Calculated properties

| crystal | symmetry | case | experimental value | method | remark | result |
|---|---|---|---|---|---|---|
| monoclinic CdHgSSe | Cm | neutral Cd-on-Hg antisite defect (Cd_Hg) (next to 3 S and 1 Se), 32-atom cell | - | M05 | - | calculated widest gap near the Fermi level 2.098 eV; calculated gap between filled and empty levels 2.098 eV |
| monoclinic In₃Al₂N₄As | Cm | - | - | HSEsol | - | density of states within about 0.4 eV of the Fermi level 0.050 states/eV per atom |
| tetragonal Y₂Sb | P4/nmm | - | - | DFT-PBEsol | - | density of states within about 0.2 eV of the Fermi level 0.787 states/eV per atom; shear modulus (Hill average) 39.12 GPa; Young's modulus (Hill average) 98.29 GPa; elastic constant C11 105.1 GPa; elastic constant C12 47.91 GPa; elastic constant C13 36.96 GPa |
| cubic Nb₆PtGe | Pm3̄ | neutral Ge monovacancy (V_Ge), 32-atom cell, from the pure elements | - | DFT-HSE06 | doubtful: it includes the strain energy of another functional's geometry | formation energy 3.70 eV |
| monoclinic HfNbCoSi₂(010) surface | C2/m | 5.7 Å film | - | DFT-HSE06 | - | calculated band gap 0.00 eV |
| tetragonal Ti₂Pt₂Pd(100) surface | P4/mbm | 14.6 Å film | - | DFT (LDA) | doubtful: it includes the strain energy of another functional's geometry | surface energy 2.26 J/m2 |
| Cs2SrPb2Se4 | C2/m | neutral Cs interstitial, 27-atom cell | - | optB88-vdW | - | calculated widest gap near the Fermi level 1.101 eV; calculated gap between filled and empty levels 0.000 eV |
| CsRh2As2 | I4/mmm | (101) surface, 7.7 Å film | - | DFT-r2SCAN | - | surface energy 0.86 J/m2 |
| La2PdCu3Al4 | C222 | Ag substituting for Cu (4-fold site), 1 in 9 | - | HISS | - | density of states within about 0.4 eV of the Fermi level 0.510 states/eV per atom |
| tetragonal MgBeSi₂As₄ | I4̄ | substitutional Sn on the Si site (Sn_Si) (site 2 of 2), 1 in 16 | - | SCAN+rVV10 | doubtful: it includes the strain energy of another functional's geometry | substitution energy 0.11 eV |
| Ge4Si | I41/amd | - | Ge0.8Si0.2 (diamond, random alloy, Fd-3m): band gap 0.85 eV (300 K) | HISS | - | calculated band gap 1.19 eV |
| hexagonal Ti₃Co₂Au₃ | P6̄2m | - | - | BEEF-vdW | - | density of states within about 0.4 eV of the Fermi level 0.773 states/eV per atom |